[PBEsol] lead iodide PbI2, 2D slab: lattice constant a = 4.535 Å, mean distance to the nearest neighbour = 3.213 Å, height between the outermost atoms = 3.726 Å
[rev-vdW-DF2] trigonal MoZrSeSTe2 in P3m1, #156: density = 6.387 g/cm³, mean distance to the nearest neighbour = 2.653 Å, lattice constant a = 3.512 Å, lattice constant c = 13.47 Å, mean distance from the Zr site to its 6 nearest neighbours = 2.787 Å
[PBE] cubic Ta-Ru compound TaRu3 in Pm-3m, #221: calculated band gap = 0.00 eV
[PBE] BaNbIr6Si4 in P6/mmm: density of states within about 0.4 eV of the Fermi level = 0.605 states/eV per atom
[LDA] CrOCl, 2D slab: electron affinity = 5.03 eV
[r2SCAN] orthorhombic AuTe2I in Pmma, #51, under biaxial strain of -3% in the (010) plane: lattice constant a = 12.60 Å, lattice constant b = 4.161 Å, lattice constant c = 4.661 Å, density = 7.870 g/cm³, mean distance to the nearest neighbour = 2.872 Å, shortest distance from Au to its first shell of neighbours = 2.715 Å; vs experiment: AuTe2I (Pmma): a = 12.579, b = 4.056, c = 4.741 Å (diffraction, on the paper's own axes)
[PET-OMAD-S (machine-learned potential)] orthorhombic Ta-Mo-Co compound Ta2Mo3Co3 in Amm2, #38: volume = 14.0 Å³ per atom
[r2SCAN] spinel In2CdO4: electron effective mass = 0.19 electron masses
[PBE] 2H-Si0.5Ge0.5: energy relative to the I-4m2 structure = -283.2 meV/atom
[PBE] half-Heusler IrMnSb in F-43m, +1.5% biaxial strain in the (111) plane: magnetic moment = 1.09 μB per atom; vs experiment: unstrained IrMnSb (C1_b half-Heusler, F-43m): saturation moment per atom = 1.27 μB
[r²SCAN+rVV10] rhombohedral gallium aluminum arsenide Ga5AlAs6 in R3, #146: formation energy = -0.46 eV per atom
[PET-OMAD-S (machine-learned potential)] tetragonal Li-Sr-Ga compound Li2SrGa2 in I4/mmm, #139: formation energy = -0.30 eV per atom
[PET-OMat-S (machine-learned potential)] WMo2Si6 in C222, +2% biaxial strain in the (010) plane: energy relative to the unstrained cell = 14.38 meV/atom, mean in-plane stress, positive in tension = 8.312 GPa
[MACE-MPA-0 (machine-learned potential)] CaCu5-type Ni5Y: volume = 13.7 Å³ per atom; vs experiment: volume = 13.65 Å³/atom (diffraction)
[revPBE] tetragonal Li-Pt-Cd compound LiPt6Cd in P4/mmm, #123: calculated band gap = 0.00 eV
[GFN1-xTB (tight binding)] trigonal ordered AlAs0.5P0.5 in P3m1, #156, P3m1 configuration, 17% heteroatomic pairs: volume = 21.5 Å³ per atom